According to PBE, Li₂ClBr in No. 166 has a static k value of 17. According to PBEsol, CdHg2ZnS4 in Amm2 has a unit-cell edge length a of 4.047 angstrom, a b lattice parameter of 8.130 angstrom, a lattice parameter c of 11.49 angstrom, a ρ of 6.211 g/cm3, an avg. NN distance rNN of 2.430 angstrom and a minimum first-shell distance around S of 2.343 angstrom. In the lab, Cs2AgInCl6 (Fm-3m) shows a = 10.469 Å (213 K, diffraction). According to PBEsol, Cs2AgInCl6 double perovskite in Fm-3m has a unit-cell edge length a of 10.38 angstrom, a ρ of 4.164 g/cm3 and an avg. NN distance rNN of 2.772 angstrom. According to SCAN, CaBi2SnO6 in R-3 (-0.75% biaxial strain in the (0001) plane) has an average electron effective mass of 0.54 mₑ. According to MACE-MPA-0 (machine-learned potential), ScIn₂Al₃N₆ in No. 156 has a Hill shear modulus of 61.89 GPa, a Young's modulus (Voigt–Reuss–Hill average) of 164.2 GPa, an elastic constant C11 of 266.6 GPa, an elastic constant C12 of 106.5 GPa, an elastic constant C13 of 91.22 GPa and an elastic constant C33 of 308.9 GPa. At the PBEsol level, Cu₂CdSnO₄ in No. 164 (at 20 GPa) shows a volume of 12 Å3/atom. According to MACE-MPA-0+D3(BJ) (machine-learned potential), strontium stannate in No. 127 (-0.75% biaxial strain in the (001) plane) has an E(ε) − E(0) of 1.278 meV per atom and a mean biaxial stress (tension positive) of -2.065 GPa. At the PET-OMat-S+D3(BJ) (machine-learned potential) level, Sc2AlN3 in I4/mmm (-2.4% biaxial strain in the (110) plane) shows a lowest optical phonon frequency at Γ (imaginary shown as negative) of -119.5 1/cm. According to PBEsol, Cs₂O₆IBr in No. 8 (-1% biaxial strain in the (001) plane) has a distance from O to its farthest first-shell neighbor of 1.834 angstrom and an out-of-plane strain ε⊥ for the (001) orientation of 0.995 %. According to PBE, Nb₄NiSi in No. 124 has a ΔEf of -0.4 eV per atom. According to MACE-MPA-0 (machine-learned potential), ScAlN₂ in No. 166 (+2.4% biaxial strain in the (10-10) plane) has an E(ε) − E(0) of 15.29 meV per atom and a mean biaxial stress (tension positive) of 9.789 GPa. At the PBE+U level, EuOsC₂ in No. 63 shows a largest local spin magnetic moment μ_spin of 6.690 μB. At the MACE-MPA-0+D3(BJ) (machine-learned potential) level, Cd₃Br₄Cl₂ in No. 2 (-1.2% biaxial strain in the (100) plane) shows a volume of 27 Å3/atom. At the LDA level, Sr₂BiTaO₆ in No. 25 (remark: doubtful: it includes the strain energy of another functional's geometry) shows a ΔEf of -2.7 eV per atom. At the PBE+D3(BJ) level, GeSSe in No. 10 shows a bulk modulus B of 39 GPa. According to r2SCAN, HfTiN2 in P4/mmm has a bulk modulus B of 290 GPa. When unstrained In3GaAs4 (alloy, F-43m) is measured, the band gap is 0.57 eV (13 K, photoluminescence). At the LAK level, In3GaAs4 in R3m (-0.8% biaxial strain in the (0001) plane) shows a computed band gap Eg of 0.4 eV. According to PBE+U, SrNiBO₄ in No. 37 has a magnetic moment of 0.0 μ_B/atom. At the PBEsol level, SnGe in No. 186 shows a volume of 29 Å3/atom. According to GLLB-SC, PbMg3Se2Te2 in Cm (on the lattice of PbCd3Se2Te2) has a computed direct band gap of 3.439 eV. According to PBE+D3(BJ), BiTaF₈ in No. 65 (at 1.5 GPa) has a volume of 13 Å3/atom. According to r2SCAN, In₂GaYN₄ in No. 6 (at 1.5 GPa) has a distance from Y to its farthest first-shell neighbor of 2.300 angstrom and a (V − V0)/V0 of -1.055 %. At the LDA level, TiMoGe₂ in No. 187 (+2.4% biaxial strain in the (0001) plane) shows a density of states N(E) averaged over approximately EF ± 0.2 eV of 0.662 states/eV per atom, an average band velocity magnitude at EF of 3.568 10⁵ m/s, an E(ε) − E(0) of 8.218 meV per atom and a mean biaxial stress (tension positive) of 3.147 GPa. At the PBE+D3(BJ) level, Au₂WS₄ in No. 111 (+1.5% uniaxial strain along [110]) (remark: without LO-TO splitting) shows a highest Γ-point phonon frequency of 424 1/cm.